First-principles data

Calculations on Ni4Zn2Si6H (Cmm2) (treated as non-magnetic) with r2SCAN yield a volume of 12.5 Å^3/atom. Calculations on Na9TlCl10 (Cmmm) with r2SCAN+rVV10 yield a volume of 23.2 Å^3/atom. With r2SCAN+rVV10, we obtain for Ba2AlSe3 (R-3c) a volume of 32.2 Å^3/atom. Calculations on B2 RbH with r2SCAN+rVV10 yield a volume of 22.1 Å^3/atom. In experiments on RbH (Fm-3m), the volume is 27.50 Å³/atom (diffraction).